Simulation summary

According to PBEsol, Pt2Pd2AlZn3 (space group Fmm2) has an atomic volume of 13.9 A^3/atom. At the MACE-MPA-0 (machine-learned potential) level, HfNbO4 (space group I41/amd, #141) shows an atomic volume of 10.8 A^3/atom. According to PBEsol, Ni3Sn2Sb2 (space group C2/m, #12) has an atomic volume of 17.8 A^3/atom. At the PET-MAD-S 1.6+D3(BJ) (machine-learned potential) level, BaSr3H6N2Se12 (space group P-6, #174) shows an atomic volume of 21.9 A^3/atom. According to MACE-MPA-0 (machine-learned potential), Zr2VCoH6 (space group Amm2, #38) has an atomic volume of 8.3 A^3/atom. According to PBE, ZB indium monophosphide has an atomic volume of 26.4 A^3/atom. In experiments on InP (F-43m), the volume is 25.27 Å³/atom (diffraction). According to PBE+D3(BJ), LaTe3 (space group Cmcm) has an atomic volume of 31.2 A^3/atom. According to MEAM (force field), CoPd (space group P-6m2, #187) has an atomic volume of 13.2 A^3/atom.